Computed values

Formula	Symmetry	Case	expt.	Method	Result
Cd6SSe4Te	P3m1	-	-	PET-MAD-S 1.6 (machine-learned potential)	E_f -0.73 eV atom⁻¹
Ti2CuAl5	Cmmm	-	-	EAM (force field)	frequency of the lowest Γ-point optical mode (negative values denote imaginary frequencies) 98.90 1/cm
CaO (calcium oxide)	P42/mnm	-	CaO (Fm-3m): volume 13.95 Å³/atom (298 K, diffraction)	WC	cell volume per atom 18.1 Å³ per atom
KSbS2	C2/c	-	a = 8.75, b = 8.98, c = 6.84 Å (on the paper's own axes), density 3.19 g/cm³ (direct density measurement)	r²SCAN	a 8.861 Å; cell length b 9.200 Å; length of lattice vector c 6.904 Å; calculated density 3.129 g/cm3; average nearest-neighbor distance 2.635 Å; ∠(a, c) of the conventional cell 121.9 °
Ta2Se	P4/nmm	+1% (001) biaxial strain	unstrained Ta2Se (P4/nmm): band gap 0 eV (a metal, no gap)	HSE06+D3(BJ)	calculated band-gap energy 0.00 eV
Cr4Ru	I4/m	-1% biaxial strain in the (001) plane	-	HSE	cell volume per atom 11.5 Å³ per atom
KSbTe2	R3m	-	-	GGA-PBEsol	hole conductivity effective mass (directional harmonic mean) 0.786 mₑ; G_VRH 15.16 GPa; Hill-averaged Young's modulus 38.63 GPa; second-order elastic constant C11 49.04 GPa; second-order elastic constant C12 18.83 GPa
Ba2Au3Ga	Pmm2	-	-	r²SCAN	frequency of the lowest Γ-point optical mode (negative values denote imaginary frequencies) 48.07 1/cm